First-principles data

formula  symmetry  case  method  remark  result  observed
Ga7P2As2Sb3  Cm  neutral Sb-on-P antisite (site 2 of 2), 28-atom cell  r2SCAN meta-GGA  -  computed widest gap near the Fermi level 0.333 eV; computed gap between filled and empty levels 0.333 eV  -
Pt2SnBi  No. 187  -  r2SCAN meta-GGA  -  formation energy -0.4 eV per atom  -
Pt9LiAg2  No. 164  -  MACE-MPA-0 (machine-learned potential)  -  volume 15 Å³ per atom  -
Hf5Ru4Ni(110)  No. 123  t_film = 9.0 Å  r2SCAN+rVV10  -  surface energy 2.6 J/m²  -
Hf2VC3(001)  No. 139  t_film = 13.3 Å  r2SCAN+SOC  -  density of states within about 0.2 eV of the Fermi level 0.289 states/eV per atom  -
Mn2Ge(10-10)  No. 194  t_film = 10.7 Å  SevenNet-0 (machine-learned potential)  -  surface energy 1.5 J/m²  -
MgZn2-type HfFe2  -  Sc substituting for Hf (Sc_Hf), 1 out of 12  DFT (PBEsol)  -  substitution energy 0.2 eV  -
Bi3SbS3Te3  Cm  -  HSE06+D3(BJ)  -  computed widest gap near the Fermi level 0.782 eV; computed gap between filled and empty levels 0.782 eV  -
IrPt6Pd  P4/mmm  neutral Ir vacancy, 32-atom cell, from the pure elements  PET-OMAD-S (machine-learned potential)  -  formation energy 0.5 eV  -
CsAsH  No. 12  -  HSE06 hybrid DFT  -  shortest distance between two atoms 1.542 Å  -
TaSnS4  C2/m  sheet, 2 layers  rVV10  -  cleavage energy 0.4 J/m²  -
LiYPo2  R-3m  (11-20) surface, 13.1 Å film  PET-MAD-S 1.6 (machine-learned potential)  -  surface energy 0.5 J/m²  -
PdF4  No. 64  freestanding sheet, layer count 3  HISS  -  ionization energy 11.8 eV  -
FrSrF3  Pm-3m  -  HSE06 hybrid DFT  -  computed widest gap near the Fermi level 8.037 eV; computed gap between filled and empty levels 8.037 eV  -
Mg3Zr  P4/mmm  neutral Mg interstitial, 32-atom cell  HISS  -  density of states within about 0.4 eV of the Fermi level 0.430 states/eV per atom  -
In2Al3P2Sb3  No. 8  neutral vacancy on the In sublattice (V_In) (next to 4 P), 30-atom cell, chemical potentials of the pure elements  MS-PBEl  doubtful: it includes the strain energy of another functional's geometry  formation energy 3.6 eV  -
Hf3Au2CuAl3(10-10)  No. 189  t_film = 11.6 Å  HSE06 hybrid DFT  -  work function 4.1 eV  -
ZrPtSSe3  No. 6  -  r2SCAN+D3(BJ)-ATM  doubtful  electron effective mass 0.48 electron masses  -
monoclinic Ga2Se3  -  -  HSE06 hybrid DFT  -  computed widest gap near the Fermi level 2.097 eV; computed gap between filled and empty levels 2.097 eV  band gap 2.28 eV (optical absorption edge)
HfMo2Ga2(101)  No. 127  t_film = 10.6 Å  vdW-DF3-opt1  -  work function 4.0 eV  -
Mg6La2Si3  No. 157  neutral vacancy on the Mg sublattice (V_Mg) (7-fold site), 66-atom cell, chemical potentials of the pure elements  AM05  doubtful: it includes the strain energy of another functional's geometry  formation energy 1.6 eV  -
Pb2Sn2SeTe3  C2/m  -  HSE06 hybrid DFT  doubtful  hole mass (harmonic mean over directions) 0.089 m_e  -
Sn3GeSSe7  No. 8  Te substituting for Se (Te_Se) (site 6 of 7), 1 out of 21  mBEEF  doubtful: it includes the strain energy of another functional's geometry  substitution energy 0.4 eV  -
Heusler VRu2Ga  -  neutral Ru-on-Ga antisite defect (Ru_Ga), 32-atom cell, chemical potentials of the pure elements  r2SCAN meta-GGA  -  formation energy 2.9 eV  -
BaNiSb  No. 198  -  HISS  -  density of states within about 0.4 eV of the Fermi level 0.493 states/eV per atom  -
Mg3Be3NiO8  No. 12  -  r2SCAN meta-GGA  -  hole mass (harmonic mean over directions) 1.171 m_e  -
Cs2CaCl2I2(100)  No. 139  t_film = 13.5 Å  r2SCAN+D4  -  electron affinity 1.0 eV  -
Ru2PtCuAl2(110)  No. 123  t_film = 4.3 Å  r2SCAN meta-GGA  doubtful  density of states within about 0.2 eV of the Fermi level 0.743 states/eV per atom  -
YInSe2(11-20)  No. 160  t_film = 8.1 Å  r2SCAN+SOC  -  computed band gap 1.8 eV  -
IrNi4  No. 87  -  PET-OMat-S (machine-learned potential)  without LO-TO splitting  highest zone-center phonon 254 cm⁻¹  -
MnAuCuAl(110)  No. 216  t_film = 8.6 Å  DFT-LDA  -  density of states within about 0.2 eV of the Fermi level 0.506 states/eV per atom; largest spin moment on one atom 3.975 μB  -
K2CdGeSe4(100)  No. 121  t_film = 11.9 Å  HISS  -  ionization energy 6.6 eV  -